antiperovskite Co3ZnC | LAK | magnetization M 0.95 μB/atom
C1 N1 Nb1 Ta1 [P4/mmm] | PBE | bulk modulus B_0 319 GPa
Al1 As2 Ga3 P2 [Cm], uniaxial strain ε = -1.5% along [001] | PBE (remark: doubtful) | ε(0) 13.5
SnSb2Te4, sheet | LDA | ionization potential (IP) 5.10 eV
C2 Ge1 Si5 [Cm] | PBEsol | calculated bandgap 0.00 eV
Al1 B5 N6 [P-62m] | PBEsol+D3(BJ) | calculated direct band gap 3.780 eV
Na1 O4 Re1 [I41/a], at the lattice parameters of AgReO4 | r2SCAN | Debye temperature from elastic constants 230.8 K
B1 Cr1 Fe1 Sb1 [Pmn21] | PBE (remark: doubtful) | density of states N(E) averaged over approximately E_F ± 0.2 eV 0.685 states/eV per atom
C [R-3m], +2% biaxial strain in the (0001) plane | GFN1-xTB (tight binding) | average volume per atom 8.9 Å3/atom [observed: unstrained C (Fd-3m): volume = 5.67 Å³/atom (313 K, diffraction)]
Cr1 F6 Zn1 [R-3], at the lattice parameters of ZnPtF6 | PBEsol | magnetization M 0.25 μB/atom
N3 Nb1 Ti1 V1 [Imm2], applied [100]–[001] shear of +3.38% | r2SCAN | mean NN distance 2.065 Å | min. Ti–1NN distance 2.017 Å | longest center-to-vertex distance in the Ti coordination polyhedron 2.141 Å
Ba1 Ca1 Nb2 O6 [P4/mmm] | PBEsol | ΔH_f -2.92 eV per atom
Ca2 O6 Sn1 Zr1 [Fm-3m] | PBEsol | mass per unit volume 4.823 g/cm^3
Sc2AgCuCl8 [P-4], +4.5% biaxial strain in the (110) plane | PBE (remark: doubtful) | harmonic mean of the directional hole effective masses 7.888 mₑ
SrAg2Si2 [I4/mmm] | PBE | average volume per atom 20.5 Å3/atom [observed: volume = 20.11 Å³/atom (diffraction)]
rock-salt LaS [Fm-3m] | PBEsol | bulk modulus B_0 90 GPa [observed: bulk modulus = 83 GPa (fcc)]
rutile HfO2 | SevenNet-0 (machine-learned potential) | energy relative to the Pca21 phase 1.20 meV per atom
Al3 As7 Ga4 [R3m] | PBE | harmonic mean of the directional hole effective masses 0.128 mₑ
Pb1 S1 Sn1 Te1 [R3m] | PBEsol | calculated direct band gap 0.224 eV
Cd2Hg4S3Te3 [P3m1] | Stillinger-Weber (force field) | average volume per atom 29.0 Å3/atom
alpha-B6O, uniaxial strain ε = -0.8% along [1-100] | HSE06@PBE | calculated direct band gap 2.843 eV
Ge2 Pb1 Sn1 [Cm] | r2SCAN | average volume per atom 30.2 Å3/atom
Cd1 Se2 Zn1 [P-4m2] | PBE | mass per unit volume 5.279 g/cm^3 | mean NN distance 2.542 Å | lattice constant a 4.193 Å | c lattice constant 6.007 Å | mean bond length between the Se site and its 4 nearest neighbours 2.581 Å
Mn1 O4 Pd3 [Pm-3n] | PBE+U | largest atomic spin magnetic moment 4.650 μ_B
In2Ga3Al3N8 [Pm] | PET-OMat-S (machine-learned potential) | ΔH_f -0.66 eV per atom
S1 Se1 Zn2 [P3m1], under biaxial strain of +2.4% in the (0001) plane | PBEsol | lattice constant a 3.979 Å | c lattice constant 18.80 Å | mass per unit volume 4.672 g/cm^3 | mean NN distance 2.376 Å | min. Zn–1NN distance 2.323 Å | longest center-to-vertex distance in the Zn coordination polyhedron 2.454 Å
Cu2 In1 O4 Sc1 [C2/m] | r2SCAN | lattice constant a 11.66 Å | b-axis lattice constant 3.267 Å | c lattice constant 5.677 Å | mass per unit volume 5.464 g/cm^3 | mean NN distance 1.911 Å | cell angle beta (conventional cell) 99.54 deg
Sr5Cl2Br8 [P4/n] | PET-OMAD-S (machine-learned potential) | elastic constant C44 13.63 GPa | isotropic Poisson ratio (VRH) 0.287 | polycrystalline longitudinal sound velocity 3.341 km s⁻¹ | S-wave velocity of the polycrystalline material 1.825 km s⁻¹ | Debye temperature from elastic constants 195.4 K
MgLa6In [P4/mmm] | optB88-vdW | calculated bandgap 0.00 eV
In3 N6 Sc1 Y2 [C2], uniaxial strain ε = +0.8% along [001] | HSEsol | calculated direct band gap 2.296 eV
SnGeS4 [P-3m1] | r2SCAN (remark: doubtful: it includes the strain energy of another functional's geometry) | ΔH_f -0.34 eV per atom
fluorite-type PtGa2 [Fm-3m], at the lattice parameters of PtAl2 | PBEsol | mean NN distance 2.553 Å | mean bond length between the Ga site and its 4 nearest neighbours 2.553 Å